Computed values

Q: What does r2SCAN give for Cs2ZrCl6 [P-3m1] (+1.5% uniaxial strain along [1-100])?
A: The calculated VBM–CBM gap is 4.05 eV.
Experiment gives Cs2ZrCl6 (Fm-3m) an optical gap of 4.77 eV (nanostructure, UV-visible absorption onset).

Task: estimate the r2SCAN result for SrMg3SnN4 [Cm] (+1.5% biaxial strain in the (001) plane).
Answer: strain energy per atom 3.173 meV per atom and average of the two in-plane principal stresses (tension taken as positive) 2.312 GPa